β-HfMo2O8 [C2/c], -2% biaxial strain in the (001) plane / DFT (PBEsol) / cell volume per atom: 12.5 A^3/atom
CrNiO3 [R-3] / HSE06 hybrid DFT / cell volume per atom: 9.5 A^3/atom
BaPdO3 [P63mc] / r²SCAN+D3(BJ)-ATM+SOC / cell volume per atom: 14.9 A^3/atom
SrIrRhB2 [I-4m2] / vdW-DF3-opt2 / cell volume per atom: 15.9 A^3/atom
silica (SiO2) [P21/c], -2.4% biaxial strain in the (001) plane / Vashishta (force field) / cell volume per atom: 13.2 A^3/atom [experiment: unstrained SiO2 (P3221): volume 12.56 Å³/atom (298 K, diffraction)]
RbHS [P21/m], -1.5% biaxial strain in the (010) plane / r²SCAN+D3(BJ)-ATM / cell volume per atom: 25.4 A^3/atom
TaRuFe4 [F-43m] / r2SCAN meta-GGA (remark: doubtful) / cell volume per atom: 13.0 A^3/atom
GaBAs2 [R3m], -0.5% biaxial strain in the (10-10) plane / PET-OMat-S (machine-learned potential) / cell volume per atom: 18.5 A^3/atom